Simulation summary

VS<sub>2</sub>, 2D slab, fixed WS<sub>2</sub> cell
functional: DFT (PBE)
largest on-site spin moment: 1.155 Bohr magnetons

Cr<sub>2</sub>PbGeI<sub>2</sub>, 2D slab
functional: DFT (PBEsol)
largest on-site spin moment: 3.628 Bohr magnetons

MnPS<sub>3</sub> [C2/m], +1.6% isotropic strain within the (001) plane
functional: rev-vdW-DF2
largest on-site spin moment: 4.184 Bohr magnetons
E(ε) − E(0): 3.827 meV atom⁻¹
average of the two in-plane principal stresses (tension taken as positive): 2.002 GPa
measured: unstrained MnPS3 (monoclinic layered, antiferromagnetic, C2/m): ordered moment 4.43 μB (for Mn, neutron powder diffraction)

MnTiCl<sub>6</sub>, 2D slab
functional: PBE+D2
largest on-site spin moment: 4.199 Bohr magnetons

LiCrOS [P3m1]
functional: r2SCAN meta-GGA
remark: not the ground state
largest on-site spin moment: 2.499 Bohr magnetons

CuBrCl, 2D slab
functional: HSE06 hybrid DFT
largest on-site spin moment: 0.609 Bohr magnetons

WV2MoO10 [P-4]
functional: DFT (PBEsol)
largest on-site spin moment: 0.549 Bohr magnetons

ordered Hf<sub>0.5</sub>Ti<sub>0.5</sub>VO<sub>4</sub> [C222]
functional: vdW-DF-cx
largest on-site spin moment: 0.927 Bohr magnetons

LiCrO2 [C2/m]
functional: PBEsol+U
largest on-site spin moment: 2.724 Bohr magnetons
measured: LiCrO2 (R-3m): ordered moment 2.68 μB (for Cr, neutron diffraction)

CrI<sub>2</sub> [P2<sub>1</sub>], +4.5% isotropic strain within the (010) plane
functional: SCAN
largest on-site spin moment: 3.822 Bohr magnetons
measured: unstrained CrI2 (Cmc21): ordered moment 2.95 μB (for Cr, 8 K, time-of-flight neutron powder diffraction)

LiNbO3-type InFeO<sub>3</sub>
functional: SCAN
remark: not the ground state
largest on-site spin moment: 4.151 Bohr magnetons

LiFeC<sub>2</sub>O<sub>6</sub> [R32]
functional: DFT (PBEsol)
largest on-site spin moment: 3.978 Bohr magnetons

Rb2NiP2O7 [Cm]
functional: r2SCAN meta-GGA
largest on-site spin moment: 1.760 Bohr magnetons

Gd<sub>6</sub>Ag<sub>23</sub>Ge [Fm-3m]
functional: PBE+U
largest on-site spin moment: 6.970 Bohr magnetons

Na<sub>5</sub>CoSO<sub>2</sub> [P4/mmm]
functional: PBE+U
largest on-site spin moment: 1.925 Bohr magnetons

Eu<sub>2</sub>Ru<sub>2</sub>Al [Cmce]
functional: PBE+U
largest on-site spin moment: 6.740 Bohr magnetons

ScBiFe<sub>2</sub>O<sub>6</sub> [R3], ferromagnetic
functional: RPBE
largest on-site spin moment: 3.893 Bohr magnetons

GeMnO<sub>3</sub> [R-3], fixed GeTiO<sub>3</sub> cell
functional: r2SCAN meta-GGA
largest on-site spin moment: 2.891 Bohr magnetons
measured: unstrained GeMnO3 (orthopyroxene (enstatite type), Pbca): ordered moment 4.27 μB (for Mn, 4.2 K, first Mn sublattice, neutron diffraction)

BiFeO<sub>3</sub> [R3c], +1% isotropic strain within the (10-10) plane
functional: HSEsol
largest on-site spin moment: 3.958 Bohr magnetons
measured: unstrained BiFeO3 (R3c): ordered moment 3.8 μB (for Fe, approximate)

spinel FeCr<sub>2</sub>S<sub>4</sub>, -1.5% isotropic strain within the (001) plane
functional: DFT (PBEsol)
remark: not the ground state
largest on-site spin moment: 2.966 Bohr magnetons
measured: FeCr2S4 (Fd-3m): ordered moment 4.2 μB (for Fe, at 4.2 K, by neutron diffraction, on a powder)

Co<sub>8</sub>InO<sub>13</sub> [R-3]
functional: r2SCAN meta-GGA
largest on-site spin moment: 2.690 Bohr magnetons

Cd3MnTe4 [Pmm2], +4.5% biaxial strain in the (001) plane
functional: DFT (PBE)
largest on-site spin moment: 4.121 Bohr magnetons

Li<sub>3</sub>Mn<sub>4</sub>NiO<sub>8</sub> [C2/m]
functional: r2SCAN meta-GGA
largest on-site spin moment: 4.260 Bohr magnetons

La<sub>2</sub>FeAlO<sub>6</sub> [R-3], +0.75% isotropic strain within the (0001) plane
functional: DFT (PBE)
remark: not the ground state
largest on-site spin moment: 3.790 Bohr magnetons
E(ε) − E(0): 1.438 meV atom⁻¹
average of the two in-plane principal stresses (tension taken as positive): 2.620 GPa

LiCoF<sub>4</sub> [P2<sub>1</sub>/c], -1% uniaxial strain parallel to [100]
functional: RPBE
remark: not the ground state
largest on-site spin moment: 3.104 Bohr magnetons
measured: LiCoF4 (P21/c): ordered moment 3.62 μB (for Co, at 2 K, by neutron diffraction, on a powder)

Co9Zn2In [I4mm]
functional: DFT (PBE)
largest on-site spin moment: 1.690 Bohr magnetons

K<sub>3</sub>NiF<sub>6</sub> [P-1]
functional: r2SCAN meta-GGA
largest on-site spin moment: 2.210 Bohr magnetons

MnNi<sub>9</sub>Ga<sub>2</sub> [P4/mmm]
functional: DFT (PBE)
largest on-site spin moment: 3.060 Bohr magnetons

V<sub>4</sub>GaS<sub>8</sub> [F-43m], +2.4% [001] uniaxial strain, lateral dimensions fixed
functional: DFT (PBE)
largest on-site spin moment: 1.214 Bohr magnetons
E(ε) − E(0): 3.668 meV atom⁻¹
applied uniaxial stress (σ > 0 for tension): 2.779 GPa
measured: V4GaS8 (R3m): ordered moment 0.3 μB (for V, the larger of two sites' moments, at 1.5 K, by neutron diffraction, on a powder)

H<sub>12</sub>CrN<sub>4</sub>Cl<sub>2</sub>I [C2/m]
functional: DFT-LDA
largest on-site spin moment: 3.116 Bohr magnetons

Fe<sub>2</sub>Se<sub>3</sub>O<sub>9</sub> [P6<sub>3</sub>/m], +3% uniaxial strain parallel to [0001]
functional: DFT (PBEsol)
remark: not the ground state
largest on-site spin moment: 3.932 Bohr magnetons
E(ε) − E(0): 3.145 meV atom⁻¹
applied uniaxial stress (σ > 0 for tension): 2.667 GPa

Ta3NbV4O20 [Pm]
functional: r2SCAN meta-GGA
largest on-site spin moment: 0.000 Bohr magnetons